## C3 Sc5 Zr1 in No. 8
PBEsol results
DOS within ~0.4 eV of EF: 0.771 states/eV per atom
arithmetic mean of the Voigt and Reuss shear moduli: 52.36 GPa
Hill-averaged Young's modulus: 132.0 GPa
highest Γ-point phonon frequency of the simulation cell: 574.0 cm⁻¹
E_mix (ref. Sc2C and Zr2C, both R-3m): 0.678 meV/atom
VRH Poisson's ratio: 0.261

## Ni1 Rh1 Ru2 in No. 10
optB86b-vdW results
average Fermi velocity: 3.462 10⁵ m/s

## S3 Se1 Sn2 in No. 2, biaxial ε∥ = -0.8%, (100) plane
r2SCAN+D3(BJ) results
remark: without LO-TO splitting
top zone-centre optical mode: 337 cm⁻¹

## Ca2 O1 Sb2 Zn2 in No. 194
AM05+U results
theoretical bandgap: 0.5 eV

## Al3 Ga1 N4 in No. 115
GW (G0W0 from HSE06) results
theoretical bandgap: 4.9 eV
expt.: Al0.75Ga0.25N (alloy, wurtzite, P63mc): band gap 5.25 eV (film, 300 K, deep-UV photoluminescence)

## Co1 Ni1 Ru4 in No. 123
PBEsol results
remark: without LO-TO splitting
top zone-centre optical mode: 260 cm⁻¹

## Al1 Cd1 Y1 in No. 194
OFR2 results
ΔEf: -0.4 eV/atom

## Al1 As1 B2 P2 in No. 119, biaxial ε∥ = +1%, (001) plane
r2SCAN results
E_strained − E_unstrained: 2.271 meV/atom
mean in-plane stress σ∥ (positive = tensile): 2.438 GPa

## ZnSF in C2
PET-MAD-S 1.6+D3(BJ) (machine-learned potential) results
V/N: 19 Å^3/atom

## Al1 As1 Ga3 Sb3 in No. 6
PBEsol results
arithmetic mean of the Voigt and Reuss shear moduli: 31.71 GPa
Hill-averaged Young's modulus: 79.83 GPa
highest Γ-point phonon frequency of the simulation cell: 331.1 cm⁻¹
VRH Poisson's ratio: 0.259
theoretical Vickers hardness (Hv, empirical model): 4.788 GPa
polycrystalline longitudinal sound velocity: 4.338 km/s

## Ga1 La4 Mg2 N2 Tl1 in No. 139
r2SCAN results
DOS within ~0.4 eV of EF: 0.387 states/eV per atom
highest Γ-point phonon frequency of the simulation cell: 388.0 cm⁻¹

## Ge2 N2 O1 in No. 9
MACE-MPA-0 (machine-learned potential) results
V/N: 14 Å^3/atom
expt.: Ge2 N2 O1 (Cmc21): volume 13.68 Å³/atom (diffraction)

## Cr2 Mn1 Mo6 W3 in No. 44
r2SCAN+rVV10 results
V/N: 15 Å^3/atom

## NbVN2 in Pmc21
PBEsol results
ΔEf: -1.3 eV/atom

## Sn5Ge4Si in Imm2, at 2 GPa
r2SCAN results
DOS within ~0.2 eV of EF: 0.042 states/eV per atom

## Ag2 Cs4 Nb1 Se8 Ta1 in No. 22
LDA results
orientationally averaged effective hole mass (harmonic average): 1.307 mₑ

## Ca2 Rh1 in No. 139
SCAN results
ΔEf: -0.3 eV/atom

## C1 Hf1 N2 Ti2 in No. 44, in the Ti2NbCN2 lattice
PBEsol results
electron-phonon coupling constant λ: 0.497
electron MFP at 300 K: 6.548 nm

## Lu1 Mg1 N1 O1 in No. 123
r2SCAN results
remark: without LO-TO splitting
top zone-centre optical mode: 536 cm⁻¹

## Al2Te3 in Imm2
DSH results
theoretical bandgap: 2.0 eV
expt.: Al2Te3 (phase not stated): band gap 2.4 eV

## Mg3Zn2Te5 in I-4m2
PBEsol results
direction-averaged optical dielectric constant: 6.817
n_avg (long-wavelength limit, mean over directions): 2.611

## Bi1 Sb1 Se3 in No. 11
r2SCAN results
V/N: 31 Å^3/atom

## MgGe2O5 in Cmcm
r2SCAN+D3(BJ)-ATM results
theoretical bandgap: 3.3 eV

## SnGe3O6 in R3, at 0.5 GPa
r2SCAN+rVV10 results
a: 5.027 angstrom
cell parameter along the c axis: 19.16 angstrom
crystallographic density Dx: 5.137 g/cm3
average nearest-neighbor distance: 1.931 angstrom
shortest Ge–neighbor distance in the first coordination shell: 1.902 angstrom
largest Ge–ligand distance in the first coordination shell: 1.975 angstrom